Simulation summary

- AlInN2 [P3m1]: DFT-PBE (remark: doubtful) static dielectric constant 11
- Ba3SrNb2O9 [P-3m1], +2.25% shear strain between [1-100] and [11-20]: DFT-PBE mean distance to the nearest neighbour 2.173 Å, shortest distance from Ba to its first shell of neighbours 2.788 Å, longest distance from Ba to its first shell of neighbours 3.032 Å
- Cd6S5Se [Cm], +2% biaxial strain parallel to (001): RPBE volume 28 Å³ per atom
- KYS2 [R-3m], +3% biaxial strain in the (0001) plane, other dimensions held: HSE06@PBE theoretical band gap 3.6 eV; vs expt.: KYS2 (R-3m): optical gap 4.01 eV (at room temperature, from photoluminescence excitation spectra, on an Eu-doped single crystal)
- WReSe4 [P21/m]: optB88-vdW volume 22 Å³ per atom
- Ir2PtNiSi4 [Pm], -2% biaxial strain in the (001) plane: PET-OMat-S (machine-learned potential) energy relative to the unstrained cell 11.66 meV/atom, mean in-plane stress, positive in tension -6.749 GPa
- Li3Cu [Pm-3m]: SevenNet-0 (machine-learned potential) longitudinal speed of sound in a polycrystal 4.136 km/s, transverse speed of sound in a polycrystal 1.777 km/s, elastic Debye temperature 241.5 K
- sinoite (disilicon dinitride oxide), -1.2% biaxial strain parallel to (010): DFT-PBE volume 12 Å³ per atom; vs expt.: unstrained Si2N2O (Cmc21): volume 11.76 Å³/atom (diffraction)